Calculated properties

WNa3O3F3 (R3) by GGA-PBEsol → formation energy from the elements -2.51 eV/atom
Co3NbC4 (Pm-3m) by HSE06 → volume 8.8 Å^3/atom
HfZrGa2 (C2), neutral Ga vacancy (next to 2 Ga, 2 Hf and 5 Zr), 32-atom cell by r²SCAN → mean radial shift ⟨Δr⟩ of the defect's first neighbours (negative if inward) -0.026 angstrom, largest displacement of a host atom 0.064 angstrom
Ru7Nb6Ta (C2/m) by r²SCAN → formation energy from the elements -0.35 eV/atom
MnP-type NiSi (Pnma), (001) surface, 8.3 Å film by HSEsol → theoretical bandgap energy 0.00 eV; vs expt.: bulk NiSi (Pnma): band gap 0 eV (a metal, no gap)
SrMg5TeSe5 (P1) by HSE06 → formation energy from the elements -1.42 eV/atom
ZrHf4C2N3 (I4mm), C_N^0 (site 3 of 3), 50-atom cell by r²SCAN → N(E) within ~0.4 eV of E_F 0.233 states/eV per atom
MoCoGa (F-43m), V substituting for Mo, 1 in 8 by SCAN+rVV10 (remark: doubtful: it includes the strain energy of another functional's geometry) → ΔE_sub -0.20 eV
BiAg4Sb (F-43m), Si_Bi, 1 in 4 by HSE06 → N(E) within ~0.4 eV of E_F 0.359 states/eV per atom
AgSbGa2S5, Sn_Sb in a sheet, 1 in 4 by LDA (remark: doubtful) → net μ_spin per cell 0.333 μB, largest local spin magnetic moment μ_spin 0.035 μB
BiPt6Mg (P4/mmm), Bi_Pt^0 (next to 4 Bi and 8 Pt), 32-atom cell, from the pure elements by HSE06 (remark: doubtful: it includes the strain energy of another functional's geometry) → E_f 2.82 eV
CrNb2TaN2 (100) (P4/nmm), 9.2 Å film by r²SCAN → mean NN distance 2.086 angstrom, height difference between the highest and lowest nuclei in the film 8.186 angstrom, shortest interatomic distance 1.964 angstrom